Simulation summary

PBEsol gives TiWO5 (I4mm) (in the NbWO5 lattice) a mean distance to the nearest neighbour of 1.866 Å and a mean distance from the Ti site to its 5 nearest neighbours of 1.924 Å.

PBEsol predicts that an isolated sheet of MnPS3 (remark: not the ground state) has a mean distance to the nearest neighbour of 2.146 Å, a height between the outermost atoms of 3.193 Å, a lattice constant a of 5.953 Å and a mean distance from the Mn site to its 6 nearest neighbours of 2.547 Å.

r2SCAN gives HfSiC2 (P6_3mc) (biaxially strained by +1% in the (10-10) plane) a volume of 13.3 Å³/atom.

r2SCAN predicts that Mn2NiO3 (P-3m1) has a largest spin moment on one atom of 4.136 μB.

rev-vdW-DF2 gives Ge2In2STe4 (R3m) (in the Ge2Bi2STe4 lattice) a calculated band gap of 0.00 eV.

Measurements on unstrained AlN (hexagonal, P63mc) find a density of 3.26 g/cm³ (theoretical). Measurements on unstrained AlN (wurtzite, P63mc) find a = 3.112 Å (300 K). PBEsol predicts that AlN (biaxially strained by +2.4% in the (11-20) plane) has a lattice constant a of 3.160 Å, a lattice constant c of 5.103 Å, a density of 3.144 g/cm³, a mean distance to the nearest neighbour of 1.906 Å, a shortest distance from Al to its first shell of neighbours of 1.906 Å and a longest distance from Al to its first shell of neighbours of 1.933 Å.

Experimentally, unstrained GaN (P63mc) has a volume of 11.52 Å³/atom (diffraction). PBEsol gives GaN (-1% uniaxial strain parallel to [1-100]) a volume of 11.3 Å³/atom.

PBE predicts that Li6CSe (P-6m2) has a density of 2.058 g/cm³, a mean distance to the nearest neighbour of 2.188 Å, a lattice constant a of 4.084 Å, a lattice constant c of 7.408 Å and a mean distance from the Se site to its 11 nearest neighbours of 2.691 Å.

PBE predicts that TiWRuAg (P4mm) has a density of states within about 0.2 eV of the Fermi level of 0.578 states/eV per atom, a mean Fermi velocity of 3.367 10⁵ m/s, a Drude plasma energy (mean over directions) of 3.540 eV, a Drude plasma energy (in the basal plane) of 4.040 eV, a Drude plasma energy (along c) of 2.227 eV and a resistivity times mean free path, ρλ (mean over directions) of 15.39 10⁻¹⁶ Ω m².

PET-OMat-S (machine-learned potential) gives Nb3MoN4 (P-6m2) an elastic constant C44 of 181.9 GPa.

As measured, KBSi2O6 (P212121) has a = 4.704, b = 9.963, c = 10.435 Å (diffraction, on the paper's own axes). r2SCAN gives lisitsynite (KBSi2O6) (+1.5% uniaxial strain parallel to [001]) a lattice constant a of 4.693 Å, a lattice constant b of 9.935 Å, a lattice constant c of 10.60 Å, a density of 2.716 g/cm³, a mean distance to the nearest neighbour of 1.651 Å and a shortest distance from K to its first shell of neighbours of 2.693 Å.

PBE predicts that Ni2AgCuAl2 (Amm2) has a density of states within about 0.2 eV of the Fermi level of 0.374 states/eV per atom.

PBE+U gives CrFePbO5 (C2/m) a calculated gap between filled and empty bands at the mesh's k-points, which can be wider than the band gap (0 if under 0.1 eV) of 1.72 eV.

LDA gives Zn2ZrTiO6 (R-3) (R-3 site ordering, fraction of unlike pairs = 0%) (remark: doubtful: it includes the strain energy of another functional's geometry) a formation energy of -2.74 eV/atom.

In the lab, unstrained SiC (F-43m) shows a volume of 10.35 Å³/atom (diffraction). EDIP (force field) predicts that 3C-SiC (biaxially strained by -1% in the (111) plane) has a volume of 10.2 Å³/atom.

MACE-MPA-0 (machine-learned potential) predicts that AgAuSn8 (C222) has a volume of 26.3 Å³/atom.